Formula, Symmetry, System, Method, Remark, Result, expt.
Cd2SSe, P3m1, "(11-20) surface, 8.4 Å film", HSE06@PBE, -, E_vac − E_VBM 6.6 eV, -
willemite-II Si3N4, I-43d, "Al substituting for Si, 1 in 12", GFN1-xTB (tight binding), -, theoretical maximum gap around the Fermi energy 3.243 eV; theoretical electronic gap between occupied and empty levels 0.000 eV, undoped Si3N4 (Fd-3m): band gap 5.05 eV
zinc-blende gallium arsenide(110) surface, -, 4.0 Å slab, PBEsol, -, E_vac − E_VBM 5.3 eV, "ionisation energy 5.5 eV (zinc blende, single crystal, (110) face, cleaved in UHV)"
copper (Cu), -, "thin (0001)-oriented layer, approximately 14 Å thick, with Ag on the outermost Cu sites", optB88-vdW, -, theoretical VBM–CBM gap 0.0 eV, -
Nb2VCN2, "I4/mmm, #139", -, PBE+rVV10L, -, average DOS within approximately ±0.2 eV of the Fermi level 0.572 states/eV per atom, -
ordered CdS0.6Te0.4(100) surface, "I-4m2, #119", 8.8 Å slab, PBE+D4, -, theoretical VBM–CBM gap 1.1 eV, "CdS0.6Te0.4 (alloy): optical gap 1.54 eV (film, direct allowed transition, Tauc plot)"
MoRu2Al, "Fm-3m, #225", -, revPBE, doubtful, average DOS within approximately ±0.4 eV of the Fermi level 0.748 states/eV per atom, -
InCu3O2(100) surface, "P2, #3", 9.1 Å slab, PBE, -, surface energy σ 0.4 J/m^2, -
Bi3SbS2Te4, "Cm, #8", "two-dimensional structure, layer count 1", rVV10, doubtful, electron affinity χ 4.5 eV, -
Si3C2Ge, C2, "(100) surface, 5.1 Å film", SevenNet-0 (machine-learned potential), -, surface energy σ 0.9 J/m^2, -
NaGa3, "Fm-3m, #225", -, r²SCAN+D4, doubtful, average DOS within approximately ±0.4 eV of the Fermi level 0.227 states/eV per atom, -
Cs2NaInCl6, Fm-3m, "(110) surface, 14.8 Å film", PBEsol, -, electron affinity χ 3.9 eV, -
Nowotny–Juza lithium zinc nitride(110) surface, -, 10.3 Å slab, HSE06@PBE, -, theoretical VBM–CBM gap 1.7 eV, bulk LiZnN (F-43m): band gap 1.98 eV (photoacoustic spectroscopy)
MgZn5S3Te3, "Pm, #6", "copper substitutional on zinc (site 2 of 5), 1 of 10 replaced", r2SCAN, "doubtful: the moment doesn't fit the electron count, so bands are partly filled on this k-mesh", theoretical maximum gap around the Fermi energy 0.983 eV; theoretical electronic gap between occupied and empty levels 0.000 eV, -
Nb2CN, "P3m1, #156", -, PBEsol, -, average DOS within approximately ±0.4 eV of the Fermi level 0.618 states/eV per atom, -
argutite (germanium dioxide), -, "(001) surface, 7.3 Å slab", HSE06@PBE, -, electron affinity χ 6.5 eV, -
KBiS2, R-3m, "(11-20) surface, 8.2 Å film", r2SCAN, -, surface energy σ 0.3 J/m^2, -
In4GaSb5, R3m, -, PBEsol, -, enthalpy of formation -0.1 eV atom⁻¹, -
SnSi2Ge3, Cmc21, -, GFN1-xTB (tight binding), -, longitudinal sound speed in the polycrystalline material 5.199 km s⁻¹; polycrystalline shear wave velocity 2.744 km s⁻¹; Debye temperature from elastic constants 314.9 K, -
B3NP2, Imm2, "(100) surface, 6.0 Å film", HSE06, -, electron affinity χ 4.2 eV, -
Mg3CTe, Pm-3m, "Se substituting for Te, 1 in 8", PBEsol, -, length of lattice vector a 4.446 Å; mean distance between the dopant and its 12 nearest neighbours 3.109 Å; change in cell volume per atom -0.952 %, -
zinc silicon nitride (ZnSiN2), "P3m1, #156", "(11-20) surface, 4.6 Å slab", HSE06@PBE, -, E_vac − E_VBM 6.6 eV, -
stannite-type Cu2HgSnSe4, -, "neutral selenium interstitial, 32-atom simulation cell", PBEsol, -, largest displacement of a host atom 1.359 Å, -
MgCdTe2, I-42d, "(110) surface, 6.9 Å film", HSE06@PBE, -, electron affinity χ 3.3 eV, -
YNbO4, P2/c, -, PBEsol, without LO-TO splitting, highest-frequency Γ mode without LO–TO splitting 795 cm^-1, "YNbO4 (M fergusonite (monoclinic), C2/c): highest zone-centre phonon 832 cm⁻¹ (Raman-active modes only, Raman spectroscopy)"
ordered In0.2Ga0.8P(11-20) surface, "R3m, #160", 5.9 Å slab, PBEsol, -, average nearest-neighbor distance 2.354 Å; geometric slab thickness excluding atomic radii 4.673 Å; minimum distance between any two atoms 2.316 Å, -
Na3SbSe3S, "R3m, #160", -, PBE, -, volume 27 Å3/atom, -
ordered Mg0.25Zn0.75S0.5Se0.5, "P3m1, #156", "indium substitutional on zinc (next to 4 Se), 1 of 12 replaced", MACE-MPA-0+D3(BJ) (machine-learned potential), -, energy of substitution 0.4 eV, -
ordered Cd0.5Zn0.5Te, "Pmn21, #31", -, PET-MAD-S 1.6+D3(BJ) (machine-learned potential), -, volume 31 Å3/atom, -
rutile titanium dioxide(100) surface, "P42/mnm, #136", 6.9 Å slab, r²SCAN+rVV10, -, theoretical VBM–CBM gap 2.5 eV, "bulk TiO2 (rutile, P42/mnm): band gap 3.0 eV (bulk)"
Ti2RuCu, P4/mmm, "(110) surface, 8.6 Å film", r2SCAN, -, theoretical VBM–CBM gap 0.0 eV, -
silicon phosphide (SiP), -, "carbon substitutional on phosphorus (site 2 of 3) in a sheet, 1 of 18 replaced", PBE, -, E_vac − E_VBM 5.3 eV, -